Simulation summary

At the SevenNet-l3i5+D3(BJ) (machine-learned potential) level, LaScF$_{6}$ in P-3m1, #164 shows a volume of 15 Å³ per atom.

According to r2SCAN, Ba$_{2}$HfZrO$_{6}$ in P4/mmm, #123 has a volume of 15 Å³ per atom.

According to PET-MAD-S 1.6 (machine-learned potential), Hg$_{6}$S$_{5}$Se in P3m1, #156 has a volume of 27 Å³ per atom.

At the PBE level, ScAl$_{3}$B$_{2}$N$_{6}$ in P3m1, #156 shows a volume of 10 Å³ per atom.

According to GFN1-xTB (tight binding), Sn7Si5 in P3m1 (+2.4% uniaxial strain along [11-20]) has a volume of 29 Å³ per atom.

At the MACE-MPA-0 (machine-learned potential) level, In$_{6}$Sn in C2/m, #12 ((001)-plane biaxial strain: +0.75%) (remark: doubtful: it relaxed to a cell whose proportions differ from the given one's by over 8%) shows a volume of 27 Å³ per atom.

According to PBE+D3(BJ), W2O3S3 in Cmm2 (+1% uniaxial strain along [010]) has a volume of 22 Å³ per atom.

According to PBE+U, Mg$_{2}$CrP$_{2}$O$_{9}$ in Iba2, #45 has a volume of 13 Å³ per atom.

According to LDA, In$_{2}$Al$_{2}$N$_{3}$P in Pmm2, #25 has a volume of 15 Å³ per atom.

At the PBE+D3(BJ) level, HfTe$_{2}$ in P-3m1, #164 (2 GPa) shows a volume of 27 Å³ per atom.

At the PBE level, In$_{6}$PAs$_{4}$Sb in P3m1, #156 shows a volume of 30 Å³ per atom.

At the SevenNet-0 (machine-learned potential) level, Ba$_{2}$OTe in P3m1, #156 (1.5 GPa) shows a volume of 39 Å³ per atom. In the lab, Ba2OTe (P4/nmm) at ambient pressure shows a volume of 31.49 Å³/atom (200 K, diffraction).